1. orthorhombic strontium lutetium oxide (Cmcm), start: r²SCAN: G0W0@r²SCAN G0W0-corrected r2SCAN minimum direct band gap 5.43 eV, difference between the direct and fundamental band gaps (G0W0 from r2SCAN) 0.14 eV
2. Cs2NbOBr5 (P4/nmm): G0W0@r²SCAN G0W0-corrected r2SCAN minimum direct band gap 3.93 eV, difference between the direct and fundamental band gaps (G0W0 from r2SCAN) 0.00 eV
3. orthorhombic indium(I) iodide (Cmcm), start: r²SCAN: G0W0@r²SCAN G0W0-corrected r2SCAN minimum direct band gap 2.02 eV, difference between the direct and fundamental band gaps (G0W0 from r2SCAN) 0.14 eV
4. Na3AlF6 (Fm-3m): G0W0@r²SCAN G0W0-corrected r2SCAN minimum direct band gap 11.49 eV, difference between the direct and fundamental band gaps (G0W0 from r2SCAN) 0.00 eV
5. rhombohedral Na₆O(SO₃)(SO₄) (R3m), start: r²SCAN: G0W0@r²SCAN G0W0-corrected r2SCAN minimum direct band gap 6.53 eV, difference between the direct and fundamental band gaps (G0W0 from r2SCAN) 0.01 eV
6. tetragonal Li₂BaGeS₄ (I-42m), start: r²SCAN: G0W0@r²SCAN G0W0-corrected r2SCAN minimum direct band gap 4.04 eV, difference between the direct and fundamental band gaps (G0W0 from r2SCAN) 0.00 eV; vs measured: band gap = 3.66 eV (tetragonal)
7. orthorhombic Co₂S₂BrCl (Pmm2): G0W0@r²SCAN G0W0-corrected r2SCAN minimum direct band gap 0.57 eV, difference between the direct and fundamental band gaps (G0W0 from r2SCAN) 0.00 eV
8. ilmenite-type lithium metaarsenate (R-3): G0W0@r²SCAN G0W0-corrected r2SCAN minimum direct band gap 7.13 eV, difference between the direct and fundamental band gaps (G0W0 from r2SCAN) 0.24 eV
9. LiClO4·H2O (P1): G0W0@r²SCAN G0W0-corrected r2SCAN minimum direct band gap 10.45 eV, difference between the direct and fundamental band gaps (G0W0 from r2SCAN) 0.14 eV
10. rhombohedral perovskite cesium germanium triiodide, start: r²SCAN: G0W0@r²SCAN G0W0-corrected r2SCAN minimum direct band gap 1.43 eV, difference between the direct and fundamental band gaps (G0W0 from r2SCAN) 0.00 eV; vs measured: band gap = 1.6 eV
11. monoclinic K₄MgZnSn₂ (C2/m), start: r²SCAN: G0W0@r²SCAN G0W0-corrected r2SCAN minimum direct band gap 1.09 eV, difference between the direct and fundamental band gaps (G0W0 from r2SCAN) 0.28 eV
12. orthorhombic aluminium phosphate (Cmcm): G0W0@r²SCAN G0W0-corrected r2SCAN minimum direct band gap 9.13 eV, difference between the direct and fundamental band gaps (G0W0 from r2SCAN) 0.10 eV
13. orthorhombic K₂CuSb (Cmcm), start: r²SCAN: G0W0@r²SCAN G0W0-corrected r2SCAN minimum direct band gap 2.08 eV, difference between the direct and fundamental band gaps (G0W0 from r2SCAN) 0.19 eV
14. orthorhombic La₂SnS₅ (Pbam): G0W0@r²SCAN G0W0-corrected r2SCAN minimum direct band gap 0.85 eV, difference between the direct and fundamental band gaps (G0W0 from r2SCAN) 0.15 eV
15. SrCa2H4Te (P4/mmm), start: r²SCAN: G0W0@r²SCAN G0W0-corrected r2SCAN minimum direct band gap 3.10 eV, difference between the direct and fundamental band gaps (G0W0 from r2SCAN) 1.24 eV
16. triclinic Li₃MgTaO₅ (P-1), start: r²SCAN: G0W0@r²SCAN G0W0-corrected r2SCAN minimum direct band gap 7.38 eV, difference between the direct and fundamental band gaps (G0W0 from r2SCAN) 0.15 eV